We ran rev-vdW-DF2 on a sheet of WMo2SnTe8 (+0.75% uniaxial strain in its plane, at right angles to a shortest lattice vector) and found that its density of states within about 0.2 eV of the Fermi level is 0.466 states/eV per atom.
When InN4ScY2 in P2/m, no. 10 (under biaxial strain of -2.4% in the (001) plane, other dimensions fixed) is calculated with DFT-PBE, the mean electron mass is 0.26 m_e.
We ran DFT-PBEsol on BaHfO6SrTi in Pmm2, no. 25 and found that its bulk modulus is 152 GPa.
When CoRu in Pm-3m, no. 221 is calculated with vdW-DF-cx, the volume is 12 Å³/atom.
When AuPt in Pm-3m, no. 221 is calculated with DFT (r2SCAN) (remark: doubtful), the energy relative to the CuPt type structure is 96.82 meV/atom.
We ran DFT-PBEsol on AuCuSn2 in P-3m1, no. 164 (-1.5% strain applied along the [1-100] axis) and found that its mean transverse strain is 0.617 %.
We ran GLLB-SC on Cu2InGaO4 in Pnnm and found that its mean electron mass is 0.41 m_e.
When Si2Zr in Fddd, no. 70 (-1.5% isotropic strain within the (001) plane) is calculated with DFT-PBEsol, the volume is 16 Å³/atom. Experimentally, unstrained Si2Zr (Cmcm) has a volume of 16.79 Å³/atom (diffraction).
When AgFOSr in P4/nmm, no. 129 (4 GPa) is calculated with PET-OMat-S (machine-learned potential) (remark: without LO-TO splitting), the top optical phonon is 383 cm-1.
We ran DFT-PBEsol on Al3GaIn2N6 in Cm, no. 8 and found that its shortest distance from N to its first shell of neighbours is 1.872 Å and its longest distance from N to its first shell of neighbours is 2.165 Å.
We ran DFT-PBEsol on O6Pb2TiZr in P4mm, no. 99 (+1.6% isotropic strain within the (001) plane) and found that its strain normal to the (001) plane is -2.168 %.
We ran optB88-vdW on InGa7N8 in Cmm2 (remark: doubtful: it includes the strain energy of another functional's geometry) and found that its energy of formation is -0.4 eV/atom.
We ran PBE0 on Ge3Si2Sn in I-4m2, no. 119 (under biaxial strain of +3% in the (001) plane, other dimensions fixed) and found that its calculated band gap is 0.9 eV.
When Pt2SSeTe2 in Pm, no. 6 is calculated with optB88-vdW, the lowest optical phonon at the zone centre (negative if imaginary) is 84.06 cm⁻¹.
We ran rSCAN on Cu3Se2 in P4mm, no. 99 and found that its density of states within about 0.2 eV of the Fermi level is 0.517 states/eV per atom.
When Bi2SSe2Sn in Imm2, no. 44 is calculated with DFT-PBE, the volume is 27 Å³/atom.
When orthorhombic LaO4Ta is calculated with DFT (LDA), the energy of formation is -3.6 eV/atom.
We ran PET-OMat-S (machine-learned potential) on NNb in I4_1md, no. 109 (+2% isotropic strain within the (100) plane) and found that its volume is 11 Å³/atom. In experiments on unstrained NNb (Fm-3m), the volume is 10.47 Å³/atom (diffraction).
We ran DFT (r2SCAN) on CaMoO8SrW in I-4, no. 82 (+3% isotropic strain within the (001) plane) (remark: doubtful) and found that its mean electron mass is 3.25 m_e.
We ran DFT (r2SCAN) on Au2K3O2Rb3 in P-4m2, no. 115 (remark: doubtful: it includes the strain energy of another functional's geometry) and found that its energy of formation is -0.8 eV/atom.
When N4NbTa2Ti in R3m, no. 160 (8 GPa) is calculated with DFT (r2SCAN), the change in volume is -2.310 %.
When HfNb4Zr in F-43m, no. 216 is calculated with PET-OMat-S (machine-learned potential), the volume is 20 Å³/atom.
When GeO4Si in Cmmm, no. 65 is calculated with revTPSS, the calculated smallest direct gap is 3.576 eV.
We ran PET-OMat-S (machine-learned potential) on Li2Rh4ScTa in R-3m, no. 166 and found that its volume is 15 Å³/atom.
When CoNi3 in R-3m, no. 166 is calculated with DFT (r2SCAN), the density of states within about 0.2 eV of the Fermi level is 1.052 states/eV per atom, the mean Fermi velocity is 3.472 10⁵ m/s, the spin polarisation near the Fermi level is -73.85 % and the largest spin moment on one atom is 1.895 μB. Experimentally, CoNi3 (Fm-3m) has an ordered moment of 1.9 μB (for Co, neutron diffraction).
We ran LAK on AgHf2 in I4/mmm, no. 139 and found that its volume is 21 Å³/atom.
We ran rigid-ion Morse (force field) on Ba2O6TiZr in P4/mmm, no. 123 (initial space group P4mm) and found that its volume is 14 Å³/atom.
When CoZn in P-6m2, no. 187 is calculated with SCAN, the density of states within about 0.2 eV of the Fermi level is 0.626 states/eV per atom, the mean Fermi velocity is 4.330 10⁵ m/s, the spin polarisation near the Fermi level is -61.30 % and the largest spin moment on one atom is 1.825 μB.
When CdS2Zn in P-6m2, no. 187 (input structure: Amm2 (No. 38)) is calculated with PET-OMat-S (machine-learned potential), the energy of formation is -0.5 eV/atom.
We ran DFT-PBEsol on CuO2Zn in Cm, no. 8 (12 GPa) and found that its volume is 11 Å³/atom.
When a 2D sheet of MoTe4W (-1.6% in-plane biaxial strain) is calculated with DFT (r2SCAN) (remark: without LO-TO splitting), the top optical phonon is 288 cm-1.
We ran optB86b-vdW on AgBSi in P6_3/mmc, no. 194 (5 GPa) and found that its density of states within about 0.2 eV of the Fermi level is 0.147 states/eV per atom.